First-principles data

With DFT-PBEsol, we obtain for mitrofanovite Pt3Te4 in R-3m a mean density of states in a window of roughly ±0.4 eV centred on EF of 0.339 states/eV per atom.
With DFT-HSE06, we obtain for substitutional strontium on the calcium site (8-fold site) in orthorhombic Ca3C3Cl2 in Cmcm (1/12 substitution) a computed largest eigenvalue gap in the neighborhood of the Fermi level of 2.021 eV and a computed occupied-unoccupied gap of 2.021 eV.
Calculations on the (100) surface of Rh3Pt in I4/mmm (7.6 Å film) with DFT-r2SCAN yield a nearest-neighbor distance averaged over all atoms of 2.654 Å, a height difference between the highest and lowest nuclei in the film of 5.686 Å and a closest atom–atom distance of 2.639 Å.
With DFT-r2SCAN, we obtain for neutral magnesium on the nickel site in hexagonal MgNi in P63/mmc (supercell size: 36 atoms) a mean density of states in a window of roughly ±0.4 eV centred on EF of 0.668 states/eV per atom.
With r2SCAN+rVV10, we obtain for Zn substituting for Ni in Y2CoNiO6 in R-3 (1 in 4) (remark: doubtful) a computed largest eigenvalue gap in the neighborhood of the Fermi level of 0.403 eV.
With DFT-r2SCAN, we obtain for the (10-10) surface plane of hexagonal VIrGa in P-62m (12.4 Å slab) a work function of 4.63 eV.
Calculations on Hf2NbAl in Cmcm with DFT-HSE06 yield a mean density of states in a window of roughly ±0.4 eV centred on EF of 0.688 states/eV per atom.
As measured, Sb2InS4Cl (C2/m) has a band gap of 1.8 eV (UV-vis diffuse reflectance). With DSH, we obtain for triclinic Sb2InS4Cl in P-1 a computed band gap of 1.85 eV.
Calculations on the (11-20) surface plane of rhombohedral La2NiTiO6 in R-3 (11.1 Å slab) with DFT-r2SCAN (remark: not the ground state) yield a net magnetization of 0.20 μB per atom.
With DFT-HSE06, we obtain for the (100) surface of MoNi8 in I4/mmm (7.4 Å film) (remark: doubtful: it includes the strain energy of another functional's geometry) a surface energy γ of 1.06 J m-2.
Calculations on orthorhombic Ca3MgS2O2 in Cmmm with MACE-MPA-0 (machine-learned potential) yield an elastic Debye temperature θD of 551.0 K.
With DFT-r2SCAN, we obtain for neutral indium on the scandium site (next to 2 In and 10 Sc) in cubic Sc7In in Fm-3m (supercell size: 32 atoms) a mean density of states in a window of roughly ±0.4 eV centred on EF of 1.380 states/eV per atom.
With HSEsol, we obtain for In5Te6 in C2/m a mean density of states in a window of roughly ±0.4 eV centred on EF of 0.234 states/eV per atom.
With rSCAN, we obtain for a neutral vacant aluminum site (site 4 of 4) in trigonal CaMg3Al8 in P3m1 (supercell size: 36 atoms) a mean density of states in a window of roughly ±0.4 eV centred on EF of 0.420 states/eV per atom.
With DFT-r2SCAN, we obtain for the (10-10) surface plane of hexagonal BaSr2Ag6 in P6/mmm (14.2 Å slab) (remark: doubtful) a mean density of states in a window of roughly ±0.2 eV centred on EF of 0.319 states/eV per atom.
Calculations on substitutional gold on the phosphorus site in wurtzite-derived Mg2PN3 (16.7% Au substitution) with EV93 yield a M_tot per cell of 1.998 μ_B and a largest local magnetic moment (spin contribution) of 0.474 μ_B.
Calculations on substitutional oxygen on the carbon site in orthorhombic Hf3CSb in Cmcm (1/6 substitution) with SevenNet-l3i5 (machine-learned potential) yield a substitution energy E_sub of -2.53 eV.
With SG4, we obtain for the (100) surface of Y4SiSe3 in I4/mmm (8.6 Å film) (remark: doubtful: it includes the strain energy of another functional's geometry) a surface energy γ of 0.69 J m-2.
Calculations on the (100) surface plane of tetragonal Ta2AuAl in I4/mmm (9.7 Å slab) with DFT-HSE06 (remark: doubtful: it includes the strain energy of another functional's geometry) yield a surface energy γ of 2.42 J m-2.
Calculations on substitutional manganese on the gallium site in zinc-blende gallium mononitride in F-43m (1/16 substitution) with WC (remark: doubtful: it includes the strain energy of another functional's geometry) yield a substitution energy E_sub of 1.73 eV.
With DFT-r2SCAN, we obtain for a neutral Pt vacancy (site 5 of 7) in Pt11Al5 in P2/m (32-atom cell) an avg. 1NN radial relaxation around the defect (+ outward, − inward) of -0.056 Å and a maximum displacement of a host atom from its unrelaxed position of 0.180 Å.
Calculations on tetragonal NaTl2MnCl6 in I4/m with DFT-r2SCAN yield a computed largest eigenvalue gap in the neighborhood of the Fermi level of 1.352 eV and a computed occupied-unoccupied gap of 0.715 eV.
Calculations on neutral yttrium on the molybdenum site in Chevrel-phase YMo6S8 (supercell size: 30 atoms, reference: pure elements) with DFT-r2SCAN yield a ΔEf of -0.43 eV.
Calculations on the (11-20) surface plane of rhombohedral SrCa2Mg2Ga2 in R-3m (12.1 Å slab) with DFT-HSE06 (remark: doubtful: it includes the strain energy of another functional's geometry) yield a surface energy γ of 0.79 J m-2.